alpha-tin monoxide (space group P4/nmm) | r2SCAN (remark: doubtful: the gap is so narrow that the bands may be crossed or inverted) | computed band gap 0.0 eV; vs expt.: band gap = 0.7 eV (indirect, optical absorption)
CsCl-type rubidium iodide (space group Pm-3m) | r2SCAN (remark: without LO-TO splitting) | highest zone-center phonon 64 cm⁻¹; vs expt.: RbI (Fm-3m): highest zone-centre phonon = 76 cm⁻¹ (film, far-infrared transmission)
alpha-quartz germanium dioxide | HSE06@PBE | computed smallest direct gap 5.131 eV; vs expt.: band gap = 6.6 eV (hexagonal, quartz type)
Ni4HCl (space group P-1), in the V4HCl lattice | revPBE | magnetic moment 0.5 μB per atom
Y2Ge2Te5 (space group P-3m1), P-3m1-ordered, unlike-pair fraction 43% | r²SCAN+rVV10 (remark: doubtful) | density of states within about 0.4 eV of the Fermi level 0.169 states/eV per atom
Mo2SSe3 (space group P-3m1), P-3m1-ordered, unlike-pair fraction 5% | PBE+D2 (remark: doubtful: it includes the strain energy of another functional's geometry) | formation energy -0.7 eV per atom
HgIn (space group R-3m), -2.25% biaxial strain in the (0001) plane | rSCAN | computed band gap 0.0 eV; vs expt.: unstrained HgIn (R-3m): band gap = 0 eV (a metal, no gap)
Ge3Si3N8 (space group Cc), (001)-plane biaxial strain: +1% | PBEsol | computed smallest direct gap 3.070 eV
Au-Cu-Sn compound AuCu3Sn4 (space group P2/m), +3% strain along [100], no Poisson relaxation | LDA (remark: doubtful: the k-mesh, or the interpolation on it, may be too coarse) | density of states within about 0.2 eV of the Fermi level 0.341 states/eV per atom
silver nickel manganese oxide (Ag2NiMn3O8) (space group P63mc) | PBE+U | volume 12 Å³ per atom
Nb4TaC2N3 (space group P-6m2) | MACE-MPA-0 (machine-learned potential) | shear modulus (Hill average) 123.3 GPa | Young's modulus (Hill average) 330.3 GPa | elastic constant C11 540.3 GPa | elastic constant C12 253.9 GPa | elastic constant C13 214.1 GPa | elastic constant C33 637.1 GPa
tin germanide (Sn5Ge3) (space group Cm) | r2SCAN | shortest distance from Sn to its first shell of neighbours 2.643 Å | longest distance from Sn to its first shell of neighbours 2.838 Å
Ge2Pb3C3Sn2 (space group R3m) | SevenNet-0 (machine-learned potential) | formation energy 0.9 eV per atom
In6VGe2O9 (space group I4/mmm) | PBE+U | volume 16 Å³ per atom
lanthanum pentaphosphide (space group P21/m), (001)-plane biaxial strain: +0.75% | MACE-MPA-0+D3(BJ) (machine-learned potential) (remark: doubtful: it relaxed to a cell whose proportions differ from the given one's by over 8%) | energy relative to the unstrained cell 0.879 meV/atom | mean in-plane stress, positive in tension 0.977 GPa
Na2TaNbO6 (space group R3) | PBE | computed smallest direct gap 4.294 eV
VTi3Si2Ge2 (space group Pm), +1.2% biaxial strain in the (010) plane | PBE | computed band gap 0.0 eV
thallium titanium vanadium oxide (Tl2Ti3VO9) (space group C2/m) | PBE+U | lattice constant a 20.30 Å | lattice constant b 3.827 Å | lattice constant c 12.13 Å | β of the conventional cell 110.8 °
PtMoS4 (space group P-6m2) | GFN1-xTB (tight binding) (remark: doubtful: it relaxed to a cell whose proportions differ from the given one's by over 8%; without LO-TO splitting) | highest zone-center phonon 353 cm⁻¹
rhombohedral antimony selenide | PET-MAD-S 1.6+D3(BJ) (machine-learned potential) | formation energy -0.3 eV per atom; vs expt.: Sb2Se3 (Pnma): formation enthalpy = -30.5 kcal/mol (298 K, high-temperature calorimetry)
Au-Ag compound AuAg4 (space group R-3m) | PBE | volume 18 Å³ per atom
GeSb2Se4 (space group R-3m) | LDA | density of states within about 0.2 eV of the Fermi level 0.345 states/eV per atom
Ru2CuNi (space group Pmmm) | PBE | density of states within about 0.2 eV of the Fermi level 1.236 states/eV per atom | mean Fermi velocity 3.174 10⁵ m/s
barium hexafluorotitanate (space group R-3), in the BaSnF6 lattice | PBE (remark: doubtful) | electron effective mass 5.47 electron masses